Computed values

compound  symmetry  system  functional  remark  result  observed
ordered Hf0.5Ti0.5WSi2  Pmm2  -  PBEsol  -  DOS within ~0.2 eV of EF 0.459 states/eV per atom  -
CrNbC  P4/nmm  -  LDA  -  DOS within ~0.2 eV of EF 0.565 states/eV per atom  -
ordered Hf0.25Ti0.75Si  Pm  -2% biaxial strain in the (001) plane  r2SCAN  -  DOS within ~0.2 eV of EF 0.264 states/eV per atom  -
CuCoZr2  Pm  -1.5% uniaxial strain along [001]  PBEsol  -  DOS within ~0.2 eV of EF 0.885 states/eV per atom; Fermi velocity averaged over the Fermi surface 2.294 10⁵ m/s  -
TiCoLa2O6  Fm-3m  -  PBEsol  -  DOS within ~0.2 eV of EF 0.218 states/eV per atom; spin polarization near EF 99.47 %; maximum local spin moment 0.885 Bohr magnetons  TiCoLa2O6 (P21/c): ordered moment = 2.88 μB (for Co, 1.5 K, neutron powder diffraction)
Sn2AsI  R-3m  at 1.5 GPa  TPSS  doubtful  DOS within ~0.2 eV of EF 0.135 states/eV per atom  -
FeSrNO2  P4/mmm  +2% biaxial strain in the (001) plane  PBE  -  DOS within ~0.2 eV of EF 0.474 states/eV per atom; spin polarization near EF -18.16 %; maximum local spin moment 2.028 Bohr magnetons; strain energy Es 7.219 meV/atom; average in-plane stress (tensile positive) 4.857 GPa  -
Au3Sn  Fm-3m  -  PBEsol  -  DOS within ~0.2 eV of EF 0.218 states/eV per atom  -
InSbTe3  Immm  -  PBE  doubtful  DOS within ~0.2 eV of EF 0.400 states/eV per atom  -
CuGaS2 (copper thiogallate)  P3m1  -1% biaxial strain in the (10-10) plane  r2SCAN  doubtful: the average over energy may be far from the value at the Fermi level itself, and can even change the other way  DOS within ~0.2 eV of EF 0.091 states/eV per atom  -
Ta3Zr2C5  C2/m  +2.25% biaxial strain in the (001) plane  PBE  -  DOS within ~0.2 eV of EF 0.295 states/eV per atom  -
anti-NiAs-type niobium(III) nitride  -  +1.6% biaxial strain in the (0001) plane  TPSS  -  DOS within ~0.2 eV of EF 0.207 states/eV per atom; Fermi velocity averaged over the Fermi surface 4.822 10⁵ m/s  -
TlInSSe  P4/mmm  +3.6% biaxial strain in the (100) plane  r2SCAN+D3(BJ)  -  DOS within ~0.2 eV of EF 0.503 states/eV per atom; Fermi velocity averaged over the Fermi surface 7.078 10⁵ m/s  -
WTaS2Se2  P3m1  +3% biaxial strain in the (0001) plane, other dimensions held  PBE+D3(BJ)  -  DOS within ~0.2 eV of EF 0.434 states/eV per atom; strain energy Es 25.23 meV/atom; average in-plane stress (tensile positive) 6.708 GPa  -
Ca2CuO3 (dicalcium cuprate)  Immm  -  r2SCAN  -  DOS within ~0.2 eV of EF 0.115 states/eV per atom  -
Zr2Nb2N3  I4/mmm  -  AM05  -  DOS within ~0.2 eV of EF 0.464 states/eV per atom  -